{"formula": "hexagonal graphite (C)", "xc": "r2SCAN+rVV10", "mean atomic volume [A^3/atom]": 8.7, "experiment": "volume = 8.82 Å³/atom (diffraction)"}
{"formula": "chalcopyrite CuAlS2", "xc": "GGA-PBEsol", "mean atomic volume [A^3/atom]": 18.1, "experiment": "volume = 18.38 Å³/atom (diffraction)"}
{"formula": "Ga2AlP3", "sg": "Cc", "xc": "PBEsol+D3", "mean atomic volume [A^3/atom]": 20.3}
{"formula": "ordered Mg0.5Zn0.5Se", "sg": "#115", "xc": "GGA-PBEsol", "mean atomic volume [A^3/atom]": 24.2}
{"formula": "ordered In0.5Ga0.5S", "sg": "#186", "xc": "SevenNet-0+D3(BJ) (machine-learned potential)", "mean atomic volume [A^3/atom]": 24.0}
{"formula": "YInScAlN4", "sg": "#10", "xc": "PET-OMat-S+D3(BJ) (machine-learned potential)", "mean atomic volume [A^3/atom]": 11.6}
{"formula": "LaYO3", "sg": "#155", "xc": "r²SCAN", "mean atomic volume [A^3/atom]": 16.0}
{"formula": "Al6Ga2PAs7", "sg": "Cm", "xc": "GFN1-xTB (tight binding)", "mean atomic volume [A^3/atom]": 22.1}
{"formula": "ordered MgGa0.5Al1.5O4", "sg": "#166", "xc": "PBE+D3(BJ)", "mean atomic volume [A^3/atom]": 9.9}
{"formula": "TiCoSi", "sg": "#62", "xc": "MACE-MPA-0 (machine-learned potential)", "mean atomic volume [A^3/atom]": 13.1}
{"formula": "ordered PdSi0.5Ge0.5", "sg": "#26", "xc": "WC", "mean atomic volume [A^3/atom]": 15.5}
{"formula": "ordered Ga0.5Al0.5Sb", "sg": "#115", "xc": "GGA-PBE", "mean atomic volume [A^3/atom]": 30.1}
{"formula": "TiSnS4", "sg": "#74", "xc": "PET-MAD-S 1.6 (machine-learned potential)", "mean atomic volume [A^3/atom]": 21.8}
{"formula": "ordered Ge0.375Sn0.625", "sg": "#8", "xc": "GGA-PBE", "mean atomic volume [A^3/atom]": 32.1}
{"formula": "GeSb2Te4", "sg": "R3m", "xc": "rev-vdW-DF2", "mean atomic volume [A^3/atom]": 31.2}
{"formula": "ordered Sn0.125Ge0.125Si0.75O2", "sg": "#5", "xc": "r²SCAN", "mean atomic volume [A^3/atom]": 14.9}
{"formula": "BeZnO2", "sg": "#31", "xc": "MACE-MPA-0 (machine-learned potential)", "mean atomic volume [A^3/atom]": 9.4}
{"formula": "ordered Cd0.8Hg0.2Te0.6Se0.4", "sg": "#44", "xc": "Stillinger-Weber (force field)", "mean atomic volume [A^3/atom]": 31.4}
{"formula": "YSc3In2N6", "sg": "#47", "xc": "MACE-MPA-0 (machine-learned potential)", "mean atomic volume [A^3/atom]": 12.6}
{"formula": "GeSb2SeTe3", "sg": "#160", "xc": "rev-vdW-DF2", "mean atomic volume [A^3/atom]": 29.8}
{"formula": "BiSbSTe2", "sg": "#8", "xc": "GGA-PBEsol", "mean atomic volume [A^3/atom]": 29.8}
{"formula": "BiNbTe4", "sg": "Pmn21", "xc": "GGA-PBEsol", "mean atomic volume [A^3/atom]": 30.3}
{"formula": "Na2Bi2SO3", "sg": "Imm2", "xc": "MACE-MPA-0 (machine-learned potential)", "mean atomic volume [A^3/atom]": 20.1}
{"formula": "Fe2AlB2 MAB phase", "xc": "PET-OMat-S (machine-learned potential)", "mean atomic volume [A^3/atom]": 9.0, "experiment": "volume = 9.28 Å³/atom (diffraction)"}
{"formula": "ordered Rb0.5K0.5Ba3", "sg": "#187", "xc": "RPBE", "mean atomic volume [A^3/atom]": 62.0}
{"formula": "SnPb3", "sg": "#156", "xc": "WC", "mean atomic volume [A^3/atom]": 40.3}
{"formula": "ordered CsCd0.5Hg0.5Br3", "sg": "#225", "xc": "PBE+D3(BJ)", "mean atomic volume [A^3/atom]": 34.7}
{"formula": "MoSSe", "sg": "#156", "xc": "PBE+D3(BJ)", "mean atomic volume [A^3/atom]": 18.4}
{"formula": "MgMn6SnGe5", "sg": "#187", "xc": "r²SCAN", "mean atomic volume [A^3/atom]": 15.0}
{"formula": "ordered Ba1.5Sr0.5ZrO4", "sg": "#38", "xc": "r²SCAN", "mean atomic volume [A^3/atom]": 16.6}
{"formula": "ordered Y2Hf0.5Zr0.5O5", "sg": "#38", "xc": "SevenNet-0 (machine-learned potential)", "mean atomic volume [A^3/atom]": 16.0}
{"formula": "ZrPtS2Se2", "sg": "Pm", "xc": "PBE+D3(BJ)", "mean atomic volume [A^3/atom]": 20.9}